DFT results

TlNbF8 [P-1] | r²SCAN+rVV10 | bulk modulus: 14 GPa
Sr14Mg27Sb28 [P3] | r2SCAN | bulk modulus: 40 GPa
cubic pyrochlore scandium digermanate | r2SCAN | bulk modulus: 235 GPa
Ti3KSb4Te [#191] | r²SCAN+rVV10 | bulk modulus: 34 GPa
AuNi3N [#194] | r2SCAN | bulk modulus: 194 GPa
Sb2TeO14S2 [#148] | r2SCAN | bulk modulus: 34 GPa
VAl2O4 [#115] | r²SCAN+U | bulk modulus: 213 GPa
V2LaCsO7 [#194] | r2SCAN | bulk modulus: 67 GPa
Sn2In3Zn2N7 [#143] | r²SCAN+rVV10 | bulk modulus: 144 GPa
Si16BC14N [#121] | r2SCAN | bulk modulus: 220 GPa
ScMg2CaSrLiN4 [#11] | r2SCAN | bulk modulus: 100 GPa
Nb2O2F3 [#15] | r²SCAN+rVV10 | bulk modulus: 108 GPa
Al7Ti5 [#12] | r2SCAN | bulk modulus: 119 GPa
LiYF4 [I41/a] | r2SCAN | bulk modulus: 87 GPa [measured: bulk modulus = 81 GPa (Voigt average of ultrasonic elastic constants)]
rock-salt magnesium selenide | r2SCAN | bulk modulus: 66 GPa [measured: bulk modulus = 62.8 GPa (powder, energy-dispersive X-ray diffraction under pressure)]
gadolinium molybdate [#198] | r2SCAN | bulk modulus: 29 GPa
NaCa3RuO6 [R-3c] | r2SCAN | bulk modulus: 113 GPa
Cu4NiBa [#187] | r2SCAN | bulk modulus: 89 GPa
GeMoO5 [P4/n] | r²SCAN+U+rVV10 | bulk modulus: 54 GPa
Ru2ScHo2Si3 [#12] | r2SCAN | bulk modulus: 124 GPa
Zr2NbN3 [P-3m1] | PBEsol | bulk modulus: 289 GPa
Fe3MnGeTe2 [#194] | r2SCAN | bulk modulus: 71 GPa
Sc2ON [#166] | r2SCAN | bulk modulus: 199 GPa
TaHf2Si2 [#127] | r2SCAN | bulk modulus: 176 GPa
InHf2B2 [#187] | r2SCAN | bulk modulus: 157 GPa
La23GdCu7MnO48 [Cm] | r²SCAN+U | bulk modulus: 128 GPa
Bi14GeTcAs8S12 [#156] | r²SCAN+rVV10 | bulk modulus: 42 GPa
PtHgS2 [#14] | r2SCAN | bulk modulus: 56 GPa
Zr3Ir3SiP2 [Pnma] | r2SCAN | bulk modulus: 227 GPa
Be2Pt3La [#65] | r2SCAN | bulk modulus: 152 GPa
CrAlNiO4 [#74] | r²SCAN+U | bulk modulus: 221 GPa
Ta4Rh13Pt3 [P4/mmm] | r2SCAN | bulk modulus: 282 GPa